First-principles data

With SevenNet-0 (machine-learned potential), we obtain for Au2 Mo2 O7 (space group P-1, #2) a bulk modulus of 29 GPa.
Calculations on Ga1 Mn2 N1 Pd1 (space group P4/mmm, #123) with PET-OMat-S (machine-learned potential) (remark: not the ground state) yield a shear modulus (Hill average) of 36.42 GPa, a Young's modulus (Hill average) of 95.91 GPa, an elastic constant C11 of 144.6 GPa, an elastic constant C12 of 38.60 GPa, an elastic constant C13 of 70.13 GPa and an elastic constant C33 of 142.2 GPa.
With PBEsol+DMFT, we obtain for Pt3 Ti2 (space group Cmcm, #63) a largest lasting moment of a d shell in the paramagnet of 0.075 μB, a largest instantaneous moment of a d shell of 1.561 μB and a mass enhancement of the quasiparticles of 1.104.
With r2SCAN, we obtain for Ge1 Mg1 S2 (space group P4/mmm, #123) a bulk modulus of 74 GPa.
Calculations on U2NiZnSn2 (space group P-6m2) (+3% biaxial strain in the (0001) plane) with PBEsol yield a lattice constant a of 4.970 Å, a lattice constant c of 5.542 Å, a density of 11.73 g/cm³, a mean distance to the nearest neighbour of 2.769 Å, a shortest distance from Zn to its first shell of neighbours of 2.771 Å and a longest distance from Zn to its first shell of neighbours of 3.185 Å.
Calculations on Co1 Fe3 N4 (space group P-43m, #215) with PET-OMat-S (machine-learned potential) yield an energy of formation of -0.16 eV/atom.
With PET-OMat-S (machine-learned potential), we obtain for B2 Ga5 In1 N8 (space group R3m, #160) an elastic constant C11 of 82.74 GPa, an elastic constant C12 of 326.1 GPa, an elastic constant C13 of 86.64 GPa, an elastic constant C33 of 451.4 GPa and an elastic constant C44 of 74.05 GPa.
With r2SCAN, we obtain for Cd1 Mg4 O6 Zn1 (space group C2, #5) a median energy of the optical transitions of 10.45 eV.
Calculations on Pt4 Sn1 Sr1 (space group F-43m, #216) with PBEsol (remark: without LO-TO splitting) yield a top optical phonon of 219 cm-1.
Calculations on Lu6 O12 Te1 (space group R-3, #148) (using the Bi6TeO12 cell parameters) with r2SCAN yield a mean electron mass of 0.51 m_e.
With r2SCAN, we obtain for Ag2 Br2 I2 Zn1 (space group P1, #1) a shear modulus (Hill average) of 5.73 GPa, a Young's modulus (Hill average) of 15.37 GPa, a Poisson's ratio (Hill average) of 0.342, a longitudinal speed of sound in a polycrystal of 2.183 km/s and a transverse speed of sound in a polycrystal of 1.070 km/s.
With BEEF-vdW, we obtain for Al3 Co3 Ti2 (space group R-3m, #166) (using the Ti2Al3Pt3 cell parameters) a calculated band gap of 0.00 eV.
With PET-OMat-S (machine-learned potential), we obtain for Ge2 Pb1 Se1 Te2 (space group Cm, #8) a shear modulus (Hill average) of 14.95 GPa, a Young's modulus (Hill average) of 38.56 GPa, a Poisson's ratio (Hill average) of 0.290, a longitudinal speed of sound in a polycrystal of 2.809 km/s, a transverse speed of sound in a polycrystal of 1.529 km/s and an elastic Debye temperature of 163.9 K.
With HSE06, we obtain for Be1 Cd1 Pb2 Se4 (space group P3m1, #156) a density of 5.916 g/cm³, a mean distance to the nearest neighbour of 2.608 Å, a lattice constant a of 4.133 Å, a lattice constant c of 16.16 Å and a mean distance from the Be site to its 4 nearest neighbours of 2.411 Å.
With r2SCAN+rVV10, we obtain for F1 Mg1 P1 Sr1 (space group P4/nmm, #129) a mean electron mass of 0.45 m_e.
Calculations on Ag3 Mn1 (space group P4/nmm, #129) with MS-B86bl yield a net moment of 0.96 μB/atom.
Calculations on B5AlN4P2 (space group R3) (+1% biaxial strain in the (0001) plane, other dimensions held) with HSE06 yield a calculated band gap of 3.38 eV.
With PBEsol+DMFT, we obtain for Cs2KRhF6 (space group Fm-3m) a largest lasting moment of a d shell in the paramagnet of 0.021 μB and a largest instantaneous moment of a d shell of 0.791 μB.
With TASK, we obtain for C1 N1 Na1 O1 (space group R3m, #160) (biaxial ε_∥ = -1.2%, (0001) plane) a calculated band gap of 7.36 eV.
Calculations on ordered Hf2Te0.5S0.5 (space group Pmma, #51) with r2SCAN yield a density of states within about 0.4 eV of the Fermi level of 0.440 states/eV per atom and an energy relative to the P-6m2 order with 0% unlike pairs of 46.43 meV/atom.
Calculations on S5 Se1 V2 Zr1 (space group Cm, #8) with r2SCAN+rVV10 yield a calculated band gap of 0.00 eV.
With BEEF-vdW, we obtain for Be1 Mg1 O2 (space group I-42d, #122) a shear modulus (Hill average) of 74.05 GPa, a Young's modulus (Hill average) of 190.9 GPa, an elastic constant C11 of 240.6 GPa, an elastic constant C12 of 112.3 GPa and an elastic constant C13 of 129.0 GPa.
Experiment gives Al2 O5 Si1 (Pnma) a band gap of 9.1 eV (single crystal, XPS valence edge plus core-level electron energy loss onset). With PBEsol, we obtain for Al2 O5 Si1 (space group Cmcm, #63) a calculated band gap of 5.60 eV.
With r2SCAN, we obtain for Ga2 N3 Sc1 (space group Amm2, #38) (using the ScAl2N3 cell parameters) a mean electron mass of 0.20 m_e.